{"compound": "Mn1 Na2 P2", "space_group": "Ibam", "method": "DFT (r2SCAN)", "formation energy per atom [eV atom⁻¹]": -0.47}
{"compound": "TmIr2Zn4", "space_group": "P42/mnm", "method": "DFT (r2SCAN)", "formation energy per atom [eV atom⁻¹]": -0.45}
{"compound": "Br1 I3 Ta1", "space_group": "C2/m", "method": "r2SCAN+rVV10", "formation energy per atom [eV atom⁻¹]": -0.63}
{"compound": "TlAl2O2(AsO4)", "space_group": "I-4", "method": "r2SCAN+rVV10", "formation energy per atom [eV atom⁻¹]": -2.21}
{"compound": "Mg2 N5 S2 Sm3", "space_group": "P4mm", "method": "r2SCAN+rVV10", "formation energy per atom [eV atom⁻¹]": -1.45}
{"compound": "Ba3AsI3", "space_group": "Pm-3m", "method": "r2SCAN+rVV10", "formation energy per atom [eV atom⁻¹]": -1.83}
{"compound": "AsF5", "space_group": "P63/mmc", "method": "rev-vdW-DF2", "formation energy per atom [eV atom⁻¹]": -2.08}
{"compound": "Ir1 Mn1 O6 Sr1", "space_group": "Pna2_1", "method": "DFT (r2SCAN)", "formation energy per atom [eV atom⁻¹]": -1.75}
{"compound": "Ac1 Cu1 Nb2 O7", "space_group": "P4/mmm", "method": "DFT (r2SCAN)", "formation energy per atom [eV atom⁻¹]": -2.82}
{"compound": "paradamite (Zn2(AsO4)(OH))", "expt.": "Zn2(AsO4)(OH) (Pnnm): formation enthalpy = -1402 kJ/mol (powder, 298.15 K, acid-solution calorimetry in 5 N HCl)", "method": "r2SCAN+rVV10", "formation energy per atom [eV atom⁻¹]": -1.52}
{"compound": "Al1 Lu1 Pt1", "space_group": "P-62m", "method": "DFT-PBE", "formation energy per atom [eV atom⁻¹]": -1.12}
{"compound": "Au1 O2 Tl1", "space_group": "Cmcm", "method": "DFT (r2SCAN)", "formation energy per atom [eV atom⁻¹]": -0.40}